Calculated properties

Within PBEsol, intermetallic YNiIn [P-62m, no. 189] is found to have a volume of 19 Å³/atom. Ga3In3PAs5 [R3, no. 146] was studied in vdW-DF2, where its volume equals 29 Å³/atom. CuHg2GaSe4 (copper mercury gallium selenide) [C2, no. 5] was studied in r2SCAN, where its volume equals 25 Å³/atom. Within optB88-vdW, TiZrSe2Te2 [C2/m] is found to have a volume of 27 Å³/atom. intermetallic TiNbRh6Tl4 [Cmmm, no. 65] was studied in PET-MAD-S 1.6 (machine-learned potential), where its volume equals 17 Å³/atom. Within r2SCAN, Cu2GePbP4 [I-4, no. 82] is found to have a volume of 20 Å³/atom. Within PBEsol, B20 SnRh is found to have a volume of 17 Å³/atom. When SnRh (P213) is measured, the volume is 16.90 Å³/atom (diffraction). intermetallic FeCoNi2 [I4/mmm, no. 139] (+1.2% biaxial strain in the (001) plane) was studied in r2SCAN, where its volume equals 11 Å³/atom. Within MS-PBEl, BaSrHg2P2 [P-3m1] is found to have a volume of 28 Å³/atom. Within PBEsol, intermetallic Co3Al2 [R-3m, no. 166] is found to have a volume of 12 Å³/atom. Within PET-MAD-S 1.6 (machine-learned potential), TiMg2SiN4 [Pmn21, no. 31] is found to have a volume of 12 Å³/atom. Within LDA, Mg3Cd2ZnSe6 (magnesium cadmium zinc selenide) [P3m1, no. 156] is found to have a volume of 25 Å³/atom. Cd3S2Se [C2/c, no. 15] was studied in GAM, where its volume equals 24 Å³/atom. Ruddlesden-Popper Sr2SnO4 [I4/mmm] (at 1.5 GPa) was studied in r2SCAN, where its volume equals 15 Å³/atom. Li5PS4Cl2 [Amm2] (-4.5% uniaxial strain along [010]) was studied in PET-OMAD-S (machine-learned potential), where its volume equals 18 Å³/atom. Within PET-OMat-S (machine-learned potential), Pt6Pd5Si (platinum palladium silicide) [Cmmm, no. 65] is found to have a volume of 15 Å³/atom. Within PBEsol, ordered GeSe0.6Te0.4 [C2/m, no. 12] (at 1.5 GPa) is found to have a volume of 23 Å³/atom. Within MS-PBEl, ordered AgAlS1.5Te0.5 [C2, no. 5] is found to have a volume of 24 Å³/atom. CdO [Fm-3m] (+1% biaxial strain in the (001) plane) was studied in revTPSS, where its volume equals 13 Å³/atom. Measurements on unstrained CdO (Fm-3m) find a volume of 12.94 Å³/atom (diffraction). Au3TeO3F3 [R3, no. 146] was studied in r2SCAN+rVV10, where its volume equals 16 Å³/atom. intermetallic Mn7Pd9 [I4/mmm, no. 139] (at 12 GPa) was studied in r2SCAN (remark: not the ground state), where its volume equals 14 Å³/atom. V4GaS8 (vanadium gallium sulfide) [F-43m, no. 216] (-0.75% biaxial strain in the (001) plane) was studied in PET-OMAD-S (machine-learned potential), where its volume equals 16 Å³/atom. Measurements on unstrained V4GaS8 (F-43m) find a volume of 17.34 Å³/atom (diffraction). intermetallic AlNi [C2/m, no. 12] (-3% biaxial strain in the (001) plane) was studied in r2SCAN, where its volume equals 12 Å³/atom. In the lab, unstrained AlNi (Pm-3m) shows a volume of 11.96 Å³/atom (diffraction). Within rVV10, Co2AlSi (cobalt aluminum silicide) [Fm-3m, no. 225] (spins ferromagnetic) is found to have a volume of 11 Å³/atom. Within HSE06, Ag3SO4F [P-43m, no. 215] is found to have a volume of 14 Å³/atom. Within HSE06, Mg2CuAlSe4 [I-42m] is found to have a volume of 24 Å³/atom. Within r2SCAN, IrAlO4 [I41md] (-1% uniaxial strain along [110]) is found to have a volume of 10 Å³/atom. Within PET-OMAD-S (machine-learned potential), ordered Cr2FeAl0.5Ga0.5 [Pmmn, no. 59] is found to have a volume of 11 Å³/atom. Pt3In [I4/mmm] was studied in r2SCAN, where its volume equals 16 Å³/atom. When Pt3In (Pm-3m) is measured, the volume is 15.86 Å³/atom (diffraction). FeAu5Ag2 [I4/mmm] was studied in PBEsol, where its volume equals 16 Å³/atom. CuTePSe [R3m, no. 160] was studied in mBEEF, where its volume equals 24 Å³/atom. ordered Ba0.5Sr0.5TiO3 [P4mm, no. 99] was studied in r2SCAN, where its volume equals 12 Å³/atom.